Simulation summary

compound  space group  system  method  volume [Å3/atom]  measured
Mg4ZnO5  C2/m  -  r2SCAN  9  -
β-Ga2Se3  Cc  -  r2SCAN+rVV10  25  volume = 24.56 Å³/atom (diffraction)
Ta8N13  Pm, No. 6  non-spin-polarized  r2SCAN  13  -
Sr2CrTaO6  Fm-3m, No. 225  -  r2SCAN+U  12  -
ReSb7Te16F48  P1, No. 1  -  r2SCAN+rVV10  18  -
YZr4N6  Cmcm, No. 63  -  PBEsol  12  -
Sb3O2F5  P2/c, No. 13  -  r2SCAN+rVV10  16  volume = 16.76 Å³/atom (diffraction)
Na2CdSnS4  Pmn21  -  r2SCAN  27  -
KSbO2  C2/c  -  r2SCAN  19  -
Pt2InSb  P-6m2, No. 187  -  r2SCAN  20  -
Hf3Se2  P6_3/mmc, No. 194  -  r2SCAN+rVV10  20  -
LaCu3Ga4O12  Im-3  -  r2SCAN  10  -
BaV4O10  P-1, No. 2  -  r2SCAN+U  13  -
La3AlTe6  Cmc2_1, No. 36  -  HSE06  36  -
YZr3N  Pmn2_1, No. 31  -  r2SCAN  21  -
Bi15Sc16TaS48  R3, No. 146  -  r2SCAN  24  -
CsSmCdTe3  Cmcm, No. 63  -  r2SCAN+rVV10  38  volume = 37.87 Å³/atom (293 K, diffraction)
ZrTaN  P4/nmm, No. 129  -  r2SCAN+rVV10  14  -
Sr2AlO3Br  P2_1/c, No. 14  -  r2SCAN  20  -
forsterite (Mg2SiO4)  Pnma, No. 62  -  r2SCANh  10  volume = 10.37 Å³/atom (diffraction)
Cs2CaBr4  I4/mmm  -  r2SCAN+rVV10  40  -
Zr2Ni3Si4  Cmce, No. 64  -  PBEsol  13  -
LaPt6B2  R-3m  -  r2SCAN  16  -
LaNiB3O7  Cmme, No. 67  -  r2SCAN+U  9  -
Hf5Sb3  Pnma, No. 62  -  r2SCAN+rVV10  22  -
ordered AgIn0.125Al0.875Te2  I-4, No. 82  -  HSEsol  30  -
LaPt3Al2  P6/mmm, No. 191  -  r2SCAN  18  -
Cs6GaSb3  P2_1/m, No. 11  -  HSE06  46  volume = 44.01 Å³/atom (diffraction)
cubic Laves phase SrPd2  -  -  r2SCAN  20  volume = 19.97 Å³/atom (diffraction)
ZrNb2Te6  C2/m, No. 12  -  rev-vdW-DF2  27  -
Ga4SnSb2Te  I-4, No. 82  -  HSE06  30  -
hexagonal MoSi2  -  -  r2SCAN  13  MoSi2 (I4/mmm): volume = 13.42 Å³/atom (diffraction)